DFT results

When α-Sr$_{2}$CrO$_{4}$ (I4/mmm, #139) is calculated with WC, the magnetic moment is 0.28 μB/atom.
We ran DFT (PBEsol) on a 2D sheet of VNbTe$_{4}$ (vanadium niobium telluride) and found that its magnetic moment is 0.24 μB/atom.
When MnPdTe2 (P-3m1) (-1% uniaxial strain along [0001]) is calculated with DFT-LDA, the magnetic moment is 0.87 μB/atom.
When MnVO$_{4}$ (manganese vanadium oxide) (Cmmm, #65) (biaxially strained by +2% in the (001) plane, cell otherwise fixed) is calculated with DFT (PBE), the magnetic moment is 0.64 μB/atom.
When CuAlCr$_{4}$S$_{8}$ (copper aluminum chromium sulfide) (F$\bar{4}$3m, #216) (under an applied pressure of 12 GPa) is calculated with DFT (PBE), the magnetic moment is 0.85 μB/atom.
When unstrained Co2FeAl (Fm-3m) is measured, the saturation moment per atom is 1.175 μB (polycrystal, 10 K, M-H loop). When Co2FeAl (Fm-3m) (+1.5% uniaxial strain along [001]) is calculated with revTPSS, the magnetic moment is 1.25 μB/atom.
Experimentally, Ni (Fm-3m) has a saturation moment per atom of 0.606 μB (extrapolated to 0 K). When Ni is calculated with DFT (PBE), the magnetic moment is 0.65 μB/atom.
We ran hybrid DFT (HSE06) on a 2D sheet of InCr$_{2}$FeO$_{4}$F$_{4}$ (remark: not the ground state) and found that its magnetic moment is 0.92 μB/atom.
When MnTiAsSb (P3m1, #156) is calculated with PBE+rVV10L, the magnetic moment is 0.83 μB/atom.
We ran DFT (PBE) on Y$_{4}$MnCuTi$_{2}$O$_{12}$ (P$\bar{1}$, #2) and found that its magnetic moment is 0.20 μB/atom.
When ScBi$_{2}$FeO$_{6}$ (scandium bismuth iron oxide) (R3, #146) (applied [11$\bar{2}$0]–[0001] shear of +6.75%) is calculated with DFT (PBEsol) (remark: not the ground state), the magnetic moment is 0.50 μB/atom.
Experimentally, unstrained Fe5Co4Ni (alloy, Im-3m) has a saturation moment per atom of 2.126 μB (300 K, VSM saturation at room temperature). When Fe$_{5}$Co$_{4}$Ni intermetallic (P4/mmm, #123) (+1% isotropic strain within the (001) plane) is calculated with RPBE, the magnetic moment is 2.15 μB/atom.
When Fe$_{2}$Ni intermetallic (P$\bar{3}$m1, #164) (-3.6% isotropic strain within the (0001) plane) is calculated with TPSS, the magnetic moment is 1.93 μB/atom.
We ran DFT (PBEsol) on KMnH$_{3}$ (potassium manganese hydride) (Pm$\bar{3}$m, #221) (spin-polarized, FM) and found that its magnetic moment is 0.80 μB/atom.
When Cr$_{2}$NbC$_{3}$ (chromium niobium carbide) (P$\bar{3}$m1, #164) is calculated with DFT (PBE), the magnetic moment is 0.47 μB/atom.
When MnCoPb intermetallic (F$\bar{4}$3m, #216) is calculated with DFT (PBEsol), the magnetic moment is 1.14 μB/atom.